Calculated properties

GLLB-SC gives a freestanding sheet of WMoTe$_4$ (-1.2% biaxial strain in its plane) a computed minimum direct band gap of 1.636 eV. PBE+D3(BJ) gives Sc$_4$SeTe$_5$ in Cm, no. 8 a computed minimum direct band gap of 0.171 eV. GW (G₀W₀@PBE) gives fluorite TiO$_2$ in Fm$\bar{3}$m, no. 225 a computed minimum direct band gap of 2.822 eV. Experimentally, TiO2 (anatase, I41/amd) has a smallest direct gap of 3.5 eV. SCAN gives Ti$_3$Se$_2$O$_4$ in C2, no. 5 a computed minimum direct band gap of 1.646 eV. GW (G₀W₀@PBE) predicts that Ga$_5$AlP$_6$ in P3m1, no. 156 (+6.75% shear strain between [0001] and [1-100]) has a computed minimum direct band gap of 2.330 eV. GGA-PBEsol gives In2Al2As3P in R3m a computed minimum direct band gap of 0.703 eV. HSE06@PBE predicts that PbSb2O6-type SrSb$_2$O$_6$ has a computed minimum direct band gap of 5.032 eV. GGA-PBEsol predicts that a freestanding sheet of BiSbTe$_3$ (+0.5% biaxial strain in its plane) has a computed minimum direct band gap of 0.997 eV. PBE0 gives Ba3HfTiO7 in I4mm (on the lattice of Sr3HfTiO7) a computed minimum direct band gap of 4.208 eV. HSE06 hybrid DFT gives MgZn3S4 in P3m1 a computed minimum direct band gap of 3.584 eV. Experiment gives Zn0.75Mg0.25S (alloy, P63mc) a band gap of 3.95 eV (film, 300 K, optical transmission). r²SCAN+D3(BJ) gives In$_4$Ga$_4$SSe$_7$ in Pm, no. 6 (+2.4% uniaxial strain along [010]) a computed minimum direct band gap of 0.766 eV. HSE06@PBE gives MgGeO$_2$ in Cmc2$_1$, no. 36 a computed minimum direct band gap of 3.359 eV. B3PW91 gives WMoS$_4$ in P$\bar{6}$m2, no. 187 (-3% biaxial strain in the (0001) plane) a computed minimum direct band gap of 3.041 eV. Experiment gives unstrained Mo0.5W0.5S2 (alloy, 2H, P63/mmc) a smallest direct gap of 1.94 eV (80 K, reflectance spectroscopy). HSE06@PBE predicts that HfSn3S8 in P2/m has a computed minimum direct band gap of 1.652 eV. HSE06 hybrid DFT gives In$_2$GaAlAs$_4$ in Pm, no. 6 (+3% biaxial strain in the (100) plane) a computed minimum direct band gap of 0.487 eV. GGA-PBE predicts that NaOH in Pbcm, no. 57 (+1.5% biaxial strain in the (010) plane) has a computed minimum direct band gap of 3.369 eV. GFN1-xTB (tight binding) predicts that a freestanding sheet of WSSe (+1% biaxial strain in its plane) has a computed minimum direct band gap of 1.941 eV. HSE06@PBE predicts that a freestanding sheet of BN has a computed minimum direct band gap of 6.113 eV. GW (G₀W₀@PBEsol) gives TiGe in F$\bar{4}$3m, no. 216 (remark: doubtful: the step to a band edge, which was taken from another method's bands, may not hold here) a computed minimum direct band gap of 0.420 eV. HSE06@PBE predicts that In$_3$GaSe$_4$ in P3m1, no. 156 has a computed minimum direct band gap of 0.956 eV. GW (G₀W₀@PBE) gives cinnabar HgTe (at 0.5 GPa) a computed minimum direct band gap of 1.169 eV. In the lab, HgTe (F-43m) at ambient pressure shows a band gap of 0.0 eV (300 K). GW (G₀W₀@PBE) gives Al$_4$Se$_3$S in P3m1, no. 156 a computed minimum direct band gap of 3.304 eV. HSE06 hybrid DFT predicts that a freestanding sheet of WS$_2$ (-0.5% uniaxial strain along a shortest lattice vector) has a computed minimum direct band gap of 2.326 eV. HSE06@PBE gives 6H-CdI$_2$ in P$\bar{3}$m1, no. 164 (+1.5% biaxial strain in the (0001) plane) a computed minimum direct band gap of 3.154 eV. In the lab, CdI2 (P63mc) shows a smallest direct gap of 3.8 eV (at an unstated temperature, by optical reflectivity, on a single crystal).